Computed values

delta-WN by DFT (PBE) -> volume 10 Å³ per atom [experiment: volume 10.23 Å³/atom (diffraction)]
TiNbC [P3m1] by DFT (PBEsol) -> volume 13 Å³ per atom
zinc-blende LiI by DFT (PBEsol) -> density 3.501 g/cm³, mean distance to the nearest neighbour 2.742 Å, lattice constant a 6.332 Å, shortest distance from Li to another atom 2.742 Å [experiment: LiI (Fm-3m): density 4.08 g/cm³ (298 K, Eu-activated)]
Hf2TaC2N [P3m1] by r2SCAN meta-GGA (remark: without LO-TO splitting) -> top optical phonon 622 cm⁻¹
Cu [Fm-3m], +0.75% (001) biaxial strain by r2SCAN meta-GGA -> resistivity from phonons at 300 K (in the basal plane) 1.715 μΩ cm, resistivity from phonons at 300 K (along c) 1.726 μΩ cm, electron-phonon coupling constant λ 0.126, electrons' mean free path at 300 K 39.64 nm [experiment: unstrained Cu (Fm-3m): resistivity 1.678 μΩ cm (polycrystal, 293 K, handbook value), electron–phonon coupling constant 0.13 (tunnelling); unstrained Cu (fcc, Fm-3m): resistivity 1.7 μΩ cm (bulk)]
cubic TiC by r2SCAN meta-GGA -> resistivity at 300 K 12 μΩ cm [experiment: resistivity 70 μΩ cm (ceramic, 293 K)]
BP [P6_3/mmc] by r2SCAN meta-GGA -> density of states within about 0.2 eV of the Fermi level 0.243 states/eV per atom, mean Fermi velocity 11.13 10⁵ m/s, energy relative to the wurtzite structure 1345 meV/atom
Lu [P6_3/mmc] by r2SCAN meta-GGA -> volume 29 Å³ per atom [experiment: volume 29.69 Å³/atom (diffraction)]